compound & symmetry & measured & functional & result \\
\hline
Cl2 Mg1 & Pnma & - & r2SCAN+rVV10 & energy above the convex hull of competing phases 7 meV/atom \\
Th3GeC & Cmcm & - & PBEsol, quasi-harmonic to first order & orientationally averaged linear TEC α at T = 300 K (GGA-PBEsol) 8.0 10⁻⁶/K; average linear thermal expansion coefficient from 300 to 1000 K calculated with PBEsol 8.5 10⁻⁶/K; mode-averaged Grüneisen parameter at 300 K calculated with the PBEsol functional 1.29 \\
I6 Ir2 Na3 Y4 & Pm & - & r2SCAN+rVV10 & ωp,mid/ωp,min 8.1 \\
Au1 Na2 & I4/mcm & volume = 25.31 Å³/atom (diffraction) & PBEsol & volume per atom 24.6 Å^3/atom \\
Rh1 Sc6 Te2 & P6̄2m & - & r2SCAN+rVV10 & E_form -0.88 eV per atom \\
melilite-type Ca₂MgSi₂O₇ & - & optical gap = 7.0 eV (roughly, between 10 K and room temperature, from the excitation spectra of Eu²⁺) & an optimally tuned hybrid & calculated bandgap energy 8.04 eV \\
Ba1 C4 O4 & I4/mcm & - & r2SCAN, of the electrons alone, at long wavelengths & refraction index 1.767; Δn 0.194 \\
Fe1 Ge1 O3 & P1̄ & - & HSE06 & calculated bandgap energy 2.26 eV \\
CdGeO3 & R-3c & - & HSE06 & calculated bandgap energy 2.93 eV \\
Lu1 Pd2 Pt1 & P4/mmm & - & r²SCAN & ρph(300 K) along the best-conducting direction (r2SCAN) 7.50 uOhm cm; resistivity anisotropy ρ_max/ρ_min (r2SCAN) 1.4; phonon-limited resistivity at 77 K from the Ziman formula (r2SCAN) 1.77 uOhm cm; r2SCAN relative temperature coefficient of the electron-phonon resistivity, d(ln ρ)/dT, at 300 K 0.35 % per K; electron momentum relaxation time at 300 K (Drude model) 19.9 fs; r2SCAN plasma frequency 5.15 eV \\
O3 Sr2 Tl2 & I2₁3 & - & r²SCAN & net magnetization 0.00 Bohr magnetons per atom \\
Br2 C1 La2 & R3̄m & - & r²SCAN & electron band mass 0.72 m_e \\
Bi2 Pt1 & P3̄m1 & Bi2 Pt1 (phase not stated): superconducting temperature = 0.155 K & anisotropic Eliashberg theory in PBEsol & Tc obtained by solving the anisotropic Eliashberg equations 3.8 K \\
Ba2PbZrO6 & R-3 & - & r²SCAN & net magnetization 0.00 Bohr magnetons per atom \\
Cd1 Pt3 & Cmmm & - & time-dependent r2SCAN & TDDFT principal electron energy-loss peak position 32.5 eV \\
Li3BiBrCl5 & P1 & - & PBEsol & E_form -1.48 eV per atom \\
Al1 Li1 S1 Se1 & Cc & - & HSE06 & volume per atom 21.5 Å^3/atom \\
Li1 O2 V1 & I4₁/amd & - & derived from harmonic phonons (r2SCAN+U, with PBE+U's Born charges) & harmonic CV per unit volume at 298 K from r2SCAN with a Hubbard U correction 3.50 MJ/(m³·K) \\
OsSbTe & P21/c & - & r2SCAN+rVV10 & frequency of the lowest Γ-point optical mode 85 cm^-1; highest zone-centre phonon wavenumber with the longitudinal-optical (LO) correction 254 cm^-1; average frequency ω_avg of the polar lattice vibrations 169 cm^-1 \\
Ag1 F2 Nb1 O2 & Pc & - & optB86b-vdW & theoretical density 5.27 g/cm3; energy above the convex hull of competing phases 23 meV/atom \\
Br2 In1 Rb1 & P4/nmm & - & HSE06 & calculated bandgap energy 2.59 eV \\
Hg1 I2 O2 Pb2 & C2/m & - & r²SCAN & high-frequency relative permittivity 6.39 \\
1T-TaS2 & P-3m1 & - & r2SCAN+rVV10 & calculated bandgap energy 0.00 eV \\
Ba1 Cu1 Pb1 & P6₃/mmc & - & r²SCAN & net magnetization 0.00 Bohr magnetons per atom \\
Ba2Sr2Ti3GeO12 & Pn-3m & - & r²SCAN & net magnetization 0.00 Bohr magnetons per atom \\
Cd1 Te1 & - & formation enthalpy = -92.5 kJ/mol (single crystal, 298 K) & PBE0 & E_form -0.61 eV per atom \\
Mg1 Na1 Pb1 & P6̄2m & - & r²SCAN & theoretical density 5.41 g/cm3; energy above the convex hull of competing phases 19 meV/atom; atomization energy per atom 2.09 eV per atom; density of states at the Fermi level 0.24 per eV per atom \\
K2NiF4-type Sr₂SnO₄ & I4/mmm & - & B3LYP & volume per atom 15.2 Å^3/atom \\
Sr2NbO3N & Immm & - & r²SCAN & electron band mass 0.28 m_e \\
Au4 Mg2 Na1 & I4/mmm & - & r²SCAN & theoretical density 10.62 g/cm3; energy above the convex hull of competing phases 69 meV/atom; atomization energy per atom 3.04 eV per atom; density of states at the Fermi level 0.21 per eV per atom \\
Cl1 Zr1 & R3̄m & - & r²SCAN & theoretical density 4.46 g/cm3; energy above the convex hull of competing phases -63 meV/atom; atomization energy per atom 5.03 eV per atom; density of states at the Fermi level 0.21 per eV per atom \\
Cs2 O3 Sn2 & Pm3̄m & - & r2SCAN+rVV10 & net magnetization 0.00 Bohr magnetons per atom \\